DFT results

compound; symmetry; system; functional; remark; result; experimental value
Ga4Ti3HfSb4; I4mm, #107; -; DFT (PBEsol); -; bulk modulus 100 GPa; -
In4GaP2As3; I-4m2, #119; -; DFT-LDA; -; volume 25.4 Å³ per atom; -
NbTl2FrSe2S2; Fmm2, #42; -; DFT (PBEsol); -; "mean electronic relative permittivity 6.798; long-wavelength refractive index (mean over directions) 2.607"; -
caesium bromide; P63/mmc, #194; -; r2SCAN meta-GGA; -; "mean electronic relative permittivity 2.456; long-wavelength refractive index (mean over directions) 1.567; birefringence (extraordinary less ordinary index) 0.022"; CsBr (Pm-3m): electronic permittivity = 2.8, refractive index = 1.663 (at 10600 nm)
TiYPO; P4/nmm, #129; -; rMS-RPBEl; -; density of states within about 0.2 eV of the Fermi level 0.417 states/eV per atom; -
GaZn2EuSi; I4mm, #107; -; DFT (PBEsol); -; volume 17.9 Å³ per atom; -
GaIn2Ru6Hf3; Immm, #71; -; r2SCAN+SOC; -; "density of states within about 0.4 eV of the Fermi level 0.885 states/eV per atom; energy of mixing from HfRu2In and HfRu2Ga in the Fm-3m structure 7.293 meV/atom"; -
PdHgF6; R-3; on the lattice of NiHgF6; B3LYP+SOC; -; calculated band gap 3.96 eV; -
Ta4MoPd; P4/mmm; -; DFT-LDA; -; calculated band gap 0.00 eV; -
Al6AgCuW4; C2/m, #12; -; MACE-MPA-0 (machine-learned potential); -; lowest optical phonon at the zone centre (negative if imaginary) 51.31 cm⁻¹; -
BaY2Se3; P-3m1; -; MACE-MPA-0 (machine-learned potential); -; volume 27.8 Å³ per atom; -
Li2CsAs; Pmmn, #59; -; r2SCAN meta-GGA; -; energy of formation -0.73 eV per atom; -
fluorite-type SrCl2; Fm-3m; -2.4% uniaxial strain along [110]; r2SCAN meta-GGA; -; calculated band gap 5.97 eV; unstrained SrCl2 (Fm-3m): band gap = 7.5 eV
GaAuY; P63/mmc, #194; -; HSEsol; -; "density of states within about 0.2 eV of the Fermi level 0.395 states/eV per atom; shear modulus (Hill average) 59.82 GPa; Young's modulus (Hill average) 149.8 GPa; Poisson's ratio (Hill average) 0.252; longitudinal speed of sound in a polycrystal 4.310 km/s; transverse speed of sound in a polycrystal 2.482 km/s"; -
Pb4AtI7; Cm; -; rVV10; -; energy of formation -0.96 eV per atom; -
Al2CaGe2O8; P-3, #147; -; HSE06 hybrid DFT; -; calculated smallest direct gap 5.795 eV; -
PbBeGe2P4; I-4, #82; on the lattice of BeCdGe2P4; r2SCAN meta-GGA; -; density of states within about 0.2 eV of the Fermi level 0.456 states/eV per atom; -
NaKSb2O4; C2, #5; -; DFT (PBEsol); -; mean electron mass 0.70 electron masses; -
Fe3YLa2Si6; C2/m, #12; +2.25% shear strain between [100] and [010]; DFT (PBEsol); -; "density of states within about 0.4 eV of the Fermi level 0.737 states/eV per atom; energy relative to the unstrained cell 1.891 meV/atom; shear stress 1.562 GPa"; -
Sc2Y2Se3S; Pm, #6; -1% biaxial strain in the (001) plane; r2SCAN meta-GGA; -; calculated band gap 0.00 eV; -
Cu2MnI4; I-42m; -; r2SCAN meta-GGA; -; calculated band gap 1.96 eV; -
Tl2MgCaCl6; R-3, #148; -; HSE06 hybrid DFT; -; calculated band gap 5.40 eV; -
Ti3VNiZn; Imm2; -; r2SCAN meta-GGA; -; "density of states within about 0.4 eV of the Fermi level 0.918 states/eV per atom; highest zone-centre vibration of the computed cell 313.9 cm⁻¹"; -
SnAlCaH; P3m1, #156; -; HSE06 hybrid DFT; without LO-TO splitting; top optical phonon 1367 cm⁻¹; -
molybdenum(VI) sulfide; P4/ncc, #130; -; HSE06+D3; -; highest zone-centre vibration of the computed cell 592.3 cm⁻¹; -
AlPtHf; P63/mmc, #194; on the lattice of TiPtAl; r2SCAN+SOC; -; density of states within about 0.2 eV of the Fermi level 0.445 states/eV per atom; -
Al2PtIr; Cmmm, #65; -; HSE06 hybrid DFT; -; "density of states within about 0.2 eV of the Fermi level 0.178 states/eV per atom; mean Fermi velocity 11.36 10⁵ m/s; shear modulus (Hill average) 106.5 GPa; Young's modulus (Hill average) 276.6 GPa; Poisson's ratio (Hill average) 0.299; longitudinal speed of sound in a polycrystal 5.296 km/s"; -
Li3ClI2; Imm2, #44; -0.75% biaxial strain in the (001) plane; DFT (PBEsol); -; "lowest optical phonon at the zone centre (negative if imaginary) 40.44 cm⁻¹; mean electronic relative permittivity 3.143; long-wavelength refractive index (mean over directions) 1.773"; -
BiGaSb2S6; R3m; -; r2SCAN+D3(BJ)-ATM; -; mean electron mass 0.34 electron masses; -
CaAuAs; P-6m2; -; RPA@r2SCAN; doubtful: it includes the strain energy of another functional's geometry; energy of formation -0.84 eV per atom; -
Na3MoO3F3; R3; -4.5% biaxial strain in the (0001) plane; PET-OMat-S (machine-learned potential); -; volume 13.1 Å³ per atom; unstrained Na3MoO3F3 (R3): volume = 13.31 Å³/atom (diffraction)
Ni5GeAs; P4/mmm, #123; -; HSE06 hybrid DFT; -; calculated band gap 0.00 eV; -